Within PET-OMat-S+D3(BJ) (machine-learned potential), ZrSn$_3$S$_8$ (R$\bar{3}$m, rhombohedral) (+1.5% equibiaxial strain in (0001)) is found to have an average volume per atom of 24 Å³/atom.
Within DFT (LDA), La2Co3 (Cmce) is found to have a net magnetization of 0.4 μB per atom.
Within GFN1-xTB (tight binding), GaAlAs$_2$ (P3m1, trigonal) is found to have a frequency of the lowest Γ-point optical mode (negative values denote imaginary frequencies) of 43.43 cm^-1.
Within revPBE, Sr$_2$MnAlO$_6$ (P4/mmm, tetragonal) (cell parameters taken from Sr$_2$MnFeO$_6$) is found to have a net magnetization of 0.2 μB per atom.
CuBi$_2$ScSe$_5$ (P3m1, trigonal) was studied in PET-OMAD-S (machine-learned potential) (remark: doubtful: it includes the strain energy of another functional's geometry), where its formation energy from the elements equals -0.6 eV per atom.
Within DFT-PBE, ZnBi$_2$O$_6$ (P4$_2$/mnm, tetragonal) (+3% equibiaxial strain in (001)) is found to have an out-of-plane strain normal to (001) of -2.055 %.
Within non-SCC DFTB (tight binding), Si5C3 (Cm) is found to have an average volume per atom of 14 Å³/atom.
rhombohedral antimony (R$\bar{3}$m, rhombohedral) (+1% uniaxial strain parallel to [11$\bar{2}$0]) was studied in WC (remark: doubtful), where its density of electronic states g(E) within roughly 0.2 eV on either side of the Fermi level equals 0.084 states/eV per atom.
Within PET-OMat-S (machine-learned potential), Al$_4$SbAs$_3$ (P3m1, trigonal) is found to have a frequency of the lowest Γ-point optical mode (negative values denote imaginary frequencies) of 46.14 cm^-1.
Within DFT-PBE, cubic SrF2 (Fm-3m) is found to have a calculated energy band gap of 6.7 eV.
Within PBE+D3(BJ), W$_3$MoS$_4$Se$_4$ (P3m1, trigonal) (-2% equibiaxial strain in (0001)) is found to have an out-of-plane strain normal to (0001) of 0.726 %.
InGa$_3$S$_4$ (P3m1, trigonal) (cell parameters taken from InGa$_3$Se$_4$) was studied in PBE+D3(BJ), where its effective mass of electrons equals 0.17 m_e.
Fe$_3$GaC (Pm$\bar{3}$m, cubic) (FM state) was studied in DFT-r2SCAN (remark: doubtful), where its average volume per atom equals 11 Å³/atom.
Hg$_2$SeTe (R3m, rhombohedral) (at 1.5 GPa) was studied in MACE-MPA-0 (machine-learned potential), where its frequency of the lowest Γ-point optical mode (negative values denote imaginary frequencies) equals 21.71 cm^-1.
La$_2$Rh$_2$In (P4/mbm, tetragonal) was studied in DFT-r2SCAN, where its formation energy from the elements equals -0.8 eV per atom.
Within LAK, HfMoO$_5$ (Pm, monoclinic) is found to have a calculated minimum direct energy gap of 1.387 eV.
Ti$_3$V$_2$N$_5$ (R$\bar{3}$m, rhombohedral) was studied in PET-OMAD-S (machine-learned potential), where its arithmetic mean of the Voigt and Reuss shear moduli equals 150.3 GPa, its aggregate Young's modulus Y (VRH) equals 381.0 GPa, its C$_{11}$ equals 461.4 GPa, its C$_{12}$ equals 158.2 GPa, its C$_{13}$ equals 201.6 GPa and its C$_{33}$ equals 411.0 GPa.
Within DFT (LDA), HfS$_2$O$_6$ (Pa$\bar{3}$, cubic) is found to have a m$_h$* (harmonic average over directions) of 2.574 m_e.
Within PET-OMat-S (machine-learned potential), Ba$_2$LaSbO$_6$ (C2/m, monoclinic) (at 6 GPa) is found to have an average volume per atom of 16 Å³/atom.
Sn2SSe3 (C2/m) (-2% biaxial strain in the (100) plane) was studied in PBE+D3(BJ), where its calculated energy band gap equals 0.5 eV.
Within DFT-PBE, ScLuY2O6 (I-42m) is found to have a calculated energy band gap of 1.7 eV.
Within DFT (LDA), nickel chromate (Cmcm, orthorhombic) (+1.6% equibiaxial strain in (001)) is found to have an average volume per atom of 11 Å³/atom. In experiments on unstrained NiCrO4 (Cmcm), the volume is 11.51 Å³/atom (diffraction).
Within PET-OMat-S+D3(BJ) (machine-learned potential), zirconium disulfide (P$\bar{3}$m1, trigonal) (-0.75% equibiaxial strain in (0001)) is found to have an average volume per atom of 22 Å³/atom.
WMoO6 (Pmm2) (-1.5% uniaxial strain along [100]) was studied in DFT-PBE, where its longest W–X distance (X = first-shell neighbor) equals 1.909 Å and its average strain perpendicular to the loading direction equals 0.586 %.